Q: What does SevenNet-l3i5 (machine-learned potential) give for BaSr2Pb3O9 (P4/mmm)?
A: The average volume per atom is 16.1 A^3/atom.

Task: estimate the PET-OMat-S (machine-learned potential) result for rhombohedral Mn3CoSi4 (R3, #146) (-2% [0001] uniaxial strain).
Answer: average volume per atom 11.2 A^3/atom

Q: What does MACE-MPA-0 (machine-learned potential) give for tetragonal MgGd2Ge2 (P4/mbm, #127) (+0.75% [001] uniaxial strain)?
A: The average volume per atom is 23.3 A^3/atom.
In experiments on unstrained MgGd2Ge2 (P4/mbm), the volume is 22.77 Å³/atom (diffraction).

Q: What does PET-MAD-S 1.6 (machine-learned potential) give for Ta2GeSn (P-6m2)?
A: The average volume per atom is 27.3 A^3/atom.

Task: estimate the PBEsol result for hexagonal Ti5Si3 (P63/mcm, #193).
Answer: average volume per atom 15.1 A^3/atom
In experiments on it, the volume is 15.57 Å³/atom (diffraction).

Q: What does PBEsol give for trigonal Co2NiCu2 (P3m1, #156) (+1.5% [0001] uniaxial strain)?
A: The average volume per atom is 10.8 A^3/atom.

Q: What does LDA give for trigonal MgZn2S3 (P3m1, #156) (ε_biax = +1% in the (0001) plane)?
A: The average volume per atom is 19.8 A^3/atom.

Task: estimate the PET-OMat-S (machine-learned potential) result for trigonal CdZnO2 (P3m1, #156).
Answer: average volume per atom 14.6 A^3/atom

Task: estimate the PBE result for rhombohedral CrVO3 (R32, #155) (ε_biax = -2% in the (0001) plane).
Answer: average volume per atom 9.7 A^3/atom

Task: estimate the PBE+D3(BJ) result for HgPBr (Cm).
Answer: average volume per atom 28.5 A^3/atom

Task: estimate the PBEsol result for orthorhombic In2Al2PBi3 (Pmm2, #25).
Answer: average volume per atom 31.3 A^3/atom

Q: What does LDA give for GeBiSbTe4 (R3m)?
A: The average volume per atom is 30.5 A^3/atom.